DFT results

crystal & symmetry & case & method & result & lab value \\
\hline
Ge3Si3C2 & Pm & - & r²SCAN & a-axis length 5.948 Å; unit-cell parameter b 3.515 Å; lattice constant c 6.206 Å; calculated density 4.175 g/cm3; average nearest-neighbor distance 1.989 Å; conventional unit-cell parameter β 91.01 ° & - \\
BiGaO$_{2}$S & P4mm, tetragonal & Te$_{\mathrm{S}}$, 1 of 6 replaced & r²SCAN & a-axis length 3.803 Å; lattice constant c 5.773 Å; average distance from the impurity site to its closest neighbour 2.460 Å; ΔV/V (per-atom volumes) 3.124 % & - \\
rhombohedral Mn$_{5}$Al$_{8}$ & - & Hg$_{\mathrm{Al}}$ (next to 8 Al and 3 Mn), 1 of 16 replaced & r²SCAN & a-axis length 12.89 Å; lattice constant c 7.995 Å; average bond length at the dopant site (11 nearest neighbors) 2.824 Å; ΔV/V (per-atom volumes) 2.484 % & - \\
TiTa$_{5}$C$_{3}$ & R3, rhombohedral & - & r²SCAN & a-axis length 5.366 Å; lattice constant c 14.81 Å & - \\
Sn$_{2}$GeSi$_{9}$ & P1, triclinic & - & r²SCAN & a-axis length 3.984 Å; unit-cell parameter b 6.926 Å; lattice constant c 10.55 Å & - \\
Ir$_{3}$Ni$_{4}$ & I4/mmm, tetragonal & - & GGA-PBEsol & a-axis length 2.655 Å; lattice constant c 23.93 Å & - \\
Ti$_{3}$Pd$_{5}$ & P4/mmm, tetragonal & - & r²SCAN & a-axis length 3.278 Å; lattice constant c 11.47 Å & a = 3.263, c = 11.436 Å (tetragonal tP8) \\
Pb8Te & - & (001) film, about 10 Å thick & GGA-PBEsol & a-axis length 10.37 Å; average nearest-neighbor distance 3.303 Å; separation of the outermost nuclei along the surface normal 7.494 Å & - \\
TlAsTe$_{2}$ & R3m, rhombohedral & - & r²SCAN & a-axis length 4.207 Å; lattice constant c 24.48 Å & - \\
Hg$_{4}$Zn$_{2}$Se$_{3}$Te$_{3}$ & P3m1, trigonal & Cu$_{\mathrm{Zn}}$ (next to 4 Se), 1 of 6 replaced & r²SCAN & a-axis length 4.379 Å; lattice constant c 21.61 Å; average bond length at the dopant site (4 nearest neighbors) 2.534 Å; ΔV/V (per-atom volumes) -0.850 % & - \\
RbKCa2Sb2 & P4mm & Ba substituting for Rb, 1 in 4 & r²SCAN & a-axis length 5.298 Å; lattice constant c 8.474 Å; average distance from the impurity site to its closest neighbour 3.607 Å; ΔV/V (per-atom volumes) -1.687 % & - \\
titanite-type CaGe$_{2}$O$_{5}$ & C2/c, monoclinic & Si$_{\mathrm{Ge}}$ (6-fold site), 1 of 8 replaced & r²SCAN & a-axis length 6.524 Å; unit-cell parameter b 8.732 Å; lattice constant c 6.835 Å; average bond length at the dopant site (6 nearest neighbors) 1.807 Å; ΔV/V (per-atom volumes) -1.851 % & - \\
chalcopyrite AgAlSe2 & I-42d & Co substituting for Al, 10% Co & r²SCAN & a-axis length 5.986 Å; lattice constant c 10.95 Å; average bond length at the dopant site (4 nearest neighbors) 2.363 Å; ΔV/V (per-atom volumes) -0.415 % & - \\
Y$_{8}$GaGe$_{3}$Te$_{4}$ & R-3m, rhombohedral & Sn$_{\mathrm{Ge}}$, 1 of 6 replaced & r²SCAN & a-axis length 8.494 Å; lattice constant c 21.53 Å; average bond length at the dopant site (6 nearest neighbors) 3.016 Å; ΔV/V (per-atom volumes) 1.127 % & - \\
Y$_{3}$PdAg$_{2}$ & P4/mmm, tetragonal & Pt$_{\mathrm{Pd}}$, 1 of 4 replaced & r²SCAN & a-axis length 3.569 Å; lattice constant c 10.82 Å; average bond length at the dopant site (8 nearest neighbors) 3.022 Å; ΔV/V (per-atom volumes) -0.159 % & - \\
Ti$_{2}$ZnN MAX phase & - & Si$_{\mathrm{Zn}}$, with 12.5% silicon & r²SCAN & a-axis length 3.000 Å; lattice constant c 13.23 Å; average bond length at the dopant site (12 nearest neighbors) 2.873 Å; ΔV/V (per-atom volumes) -0.894 % & - \\
Si$_{4}$CGe$_{3}$ & Pmm2, orthorhombic & B$_{\mathrm{C}}$, 1 of 4 replaced & r²SCAN & a-axis length 3.687 Å; unit-cell parameter b 7.467 Å; lattice constant c 5.285 Å; average bond length at the dopant site (4 nearest neighbors) 2.088 Å; ΔV/V (per-atom volumes) 0.964 % & - \\
Co$_{3}$GaAl$_{2}$In & C2/m, monoclinic & - & r²SCAN & a-axis length 5.796 Å; unit-cell parameter b 8.274 Å; lattice constant c 4.884 Å; calculated density 7.121 g/cm3; average nearest-neighbor distance 2.454 Å; mean bond length at the In site for 6-fold coordination 2.527 Å & - \\
UScS3 & Cmcm & As substituting for S (site 1 of 2), 8.33% As & GGA-PBEsol & a-axis length 3.671 Å; unit-cell parameter b 12.04 Å; lattice constant c 8.961 Å; average bond length at the dopant site (4 nearest neighbors) 2.731 Å; ΔV/V (per-atom volumes) 0.917 % & - \\
Zr$_{3}$GeO$_{8}$ & I-42m, tetragonal & Ti$_{\mathrm{Zr}}$ (4-fold site), 1 of 6 replaced & r²SCAN & a-axis length 4.975 Å; lattice constant c 10.51 Å; average bond length at the dopant site (4 nearest neighbors) 1.881 Å; ΔV/V (per-atom volumes) -1.591 % & - \\
L21 DyAg2In & - & - & GGA-PBEsol & a-axis length 6.902 Å; calculated density 9.960 g/cm3; average nearest-neighbor distance 2.989 Å; minimum nearest-neighbour distance 2.989 Å & a = 6.87 Å (diffraction) \\
ordered In$_{0.5}$Al$_{0.5}$BN$_{2}$ & Pm, monoclinic & - & r²SCAN & a-axis length 4.745 Å; unit-cell parameter b 2.894 Å; lattice constant c 5.276 Å & - \\
ordered Mg$_{0.25}$Cd$_{0.75}$Se$_{0.25}$Te$_{0.75}$ & Cm, monoclinic & - & r²SCAN & a-axis length 16.81 Å; unit-cell parameter b 4.552 Å; lattice constant c 7.854 Å; calculated density 5.146 g/cm3; average nearest-neighbor distance 2.731 Å; mean bond length at the Cd site for 4-fold coordination 2.790 Å & - \\
ZrCo5 & F-43m & - & r²SCAN & a-axis length 6.715 Å & - \\
Na4H12N8C8O11F & Cm & - & GGA-PBEsol & a-axis length 10.22 Å; unit-cell parameter b 12.91 Å; lattice constant c 7.458 Å & - \\
AuAg2Sn4 & C2/m & - & r²SCAN & a-axis length 13.24 Å; unit-cell parameter b 4.442 Å; lattice constant c 5.832 Å; calculated density 8.971 g/cm3; average nearest-neighbor distance 2.827 Å; conventional unit-cell parameter β 106.7 ° & - \\
BaMgPF & P4/nmm, tetragonal & - & HSE & a-axis length 4.313 Å; lattice constant c 9.540 Å; calculated density 3.961 g/cm3; average nearest-neighbor distance 2.621 Å; minimum nearest-neighbour distance 2.600 Å & a = 4.31, c = 9.503 Å (LaOAgS-type (1111) tetragonal, 293 K, powder XRD) \\
ordered ZnS$_{0.2}$Se$_{0.6}$Te$_{0.2}$ & R3m, rhombohedral & As$_{\mathrm{S}}$, 1 of 4 replaced & r²SCAN & a-axis length 4.023 Å; lattice constant c 49.85 Å; average bond length at the dopant site (4 nearest neighbors) 2.386 Å; ΔV/V (per-atom volumes) 0.381 % & - \\
ScAgGa & P-6m2 & Pd substituting for Ag, 8.33% Pd & r²SCAN & a-axis length 4.467 Å; lattice constant c 3.173 Å; average bond length at the dopant site (3 nearest neighbors) 2.558 Å; ΔV/V (per-atom volumes) -0.787 % & - \\
Fe2CoGe & F-43m & Cu substituting for Co, 12.5% Cu & GGA-PBEsol & a-axis length 5.646 Å; average bond length at the dopant site (8 nearest neighbors) 2.475 Å; ΔV/V (per-atom volumes) 0.720 % & - \\
Ba2Mg3AlGe4 & P-4m2 & - & r²SCAN & a-axis length 4.678 Å; lattice constant c 11.04 Å & - \\
Rh2CuAl8 & C2/m & - & r²SCAN & a-axis length 6.943 Å; unit-cell parameter b 13.57 Å; lattice constant c 4.695 Å; calculated density 4.904 g/cm3; average nearest-neighbor distance 2.547 Å; conventional unit-cell parameter β 132.0 ° & - \\